Compound & Space group & Case & experiment & Functional & Remark & VBM depth below vacuum [eV] \\
\hline
GaBNP & - & In dopant on a Ga site in a sheet, on 1 of 8 sublattice sites & - & LDA & - & 5.78 \\
KNaTl₂O₂(010) slab & Cm & 3.5 Å thick & - & HISS & - & 3.99 \\
Ga6Te4SeS & - & neutral S-on-Te antisite (site 4 of 4) in a sheet, 60-atom cell & - & BEEF-vdW & doubtful & 5.61 \\
ScAgTe2 & R3m & (11-20) surface, 8.4 Å film & - & r2SCAN & - & 5.54 \\
K₂SnBr₄(110) slab & C2/m & 8.1 Å thick & - & HISS & - & 6.68 \\
ceria (CeO₂) & - & (111) slab, 9.3 Å thick & CeO2 (Fm-3m): ionisation energy = 7.55 eV (film, (111) face, photoelectron spectroscopy) & TASK & - & 6.35 \\
Ge₂SeTe(11-20) slab & R3m & 8.2 Å thick & - & r2SCAN & - & 5.10 \\
In3GaSe2S2 & Pm & sheet, 1 layer & - & HSE06@PBE & doubtful & 6.63 \\
Mg₃Hg₂Se₅(100) slab & I-4m2 & 6.4 Å thick & - & r2SCAN+rVV10 & - & 5.41 \\
Gd₂OS₂(010) slab & P2₁/c & 10.4 Å thick & - & HSE06 & - & 6.22 \\
CaBiO₂I(100) slab & I4mm & 4.0 Å thick & - & optB86b-vdW & - & 5.65 \\
MgScGa & - & film, in (110) orientation,, ~9 Å thick & - & BEEF-vdW & - & 4.08 \\